Simulation summary

PaIr3 in Pm-3m / GGA-PBEsol / lowest Γ-point phonon frequency excluding acoustic modes (imaginary reported as negative): 130.4 cm-1
titanium(IV) sulfide in P-3m1, (0001) biaxial strain, ε = -1.5% / GFN1-xTB (tight binding) (remark: doubtful: it relaxed to a cell whose proportions differ from the given one's by over 8%) / volume: 17.0 Å^3/atom; vs lab value: unstrained TiS2 (P-3m1): volume 18.96 Å³/atom (diffraction)
cubic gallium(III) arsenide, (001) biaxial strain, ε = +0.75% / HSE / theoretical band gap Eg: 0.91 eV; vs lab value: unstrained GaAs (zincblende, F-43m): band gap 1.43 eV
boron phosphide in R3m / rev-vdW-DF2 / C33: 23.40 GPa / C44: 7.27 GPa
tiemannite (mercuric selenide) / DFT-LDA (remark: doubtful) / mass density: 8.295 g/cm^3; vs lab value: density 8.21 g/cm³ (cubic, 298 K)
BaSrHf2O6 in P4/mmm, +1.5% biaxial strain in the (110) plane / HSE06@PBE / theoretical minimum direct band gap: 5.516 eV
CdHgZn2S4 in P1, P1 order with 58% unlike pairs / Stillinger-Weber (force field) / transverse sound velocity vt of the polycrystalline aggregate: 2.321 km/s / ΘD (elastic): 275.5 K
scheelite SrWO4 in I41/a, at 5 GPa / GGA-PBEsol / a: 5.317 Å / unit cell dimension c: 11.52 Å / mass density: 6.842 g/cm^3 / mean NN distance: 1.901 Å / min. O–1NN distance: 1.782 Å / longest O–neighbour distance in the first coordination sphere: 1.782 Å; vs lab value: SrWO4 (scheelite, I41/a) at ambient pressure: a = 5.417, c = 11.951 Å; SrWO4 (tetragonal, I41/a) at ambient pressure: density 6.372 g/cm³ (X-ray)
Zr2SnPtSe8, 2D form, uniaxially strained by +0.8% along a shortest lattice vector / DFT-LDA / in-plane lateral strain: -0.214 %
Pd3Ni3In2Sb2 in Pmm2 / PET-OMat-S (machine-learned potential) / lowest Γ-point phonon frequency excluding acoustic modes (imaginary reported as negative): 44.72 cm-1
hexagonal tungsten carbide / r²SCAN (remark: doubtful: it includes the strain energy of another functional's geometry) / formation energy per atom: -0.24 eV/atom; vs lab value: formation enthalpy -9.1 kcal/mol (hexagonal)
ordered Ge0.5Si2.5N4 in Pm, under uniaxial strain of -2% in the [100] direction / PET-OMat-S (machine-learned potential) / volume: 10.8 Å^3/atom
HfIr2NiSi4 in Pm, (010) biaxial strain, ε = -0.8% / GGA-PBE / a: 4.967 Å / unit cell dimension b: 3.790 Å / unit cell dimension c: 6.320 Å / mass density: 10.40 g/cm^3 / mean NN distance: 2.384 Å / min. Hf–1NN distance: 2.608 Å
ordered HgSe0.8Te0.2 in I-4m2, under uniaxial strain of -1% in the [001] direction / PET-OMat-S (machine-learned potential) / volume: 32.0 Å^3/atom
ordered NiGe0.5Si0.5 in P21/m, external pressure of 2.5 GPa / MS2 / electronic DOS in a window of about ±0.2 eV centered on the Fermi energy: 0.273 states/eV per atom
NbMoS4 in P-6m2, under uniaxial strain of -0.75% in the [11-20] direction / optB88-vdW / electronic DOS in a window of about ±0.2 eV centered on the Fermi energy: 0.439 states/eV per atom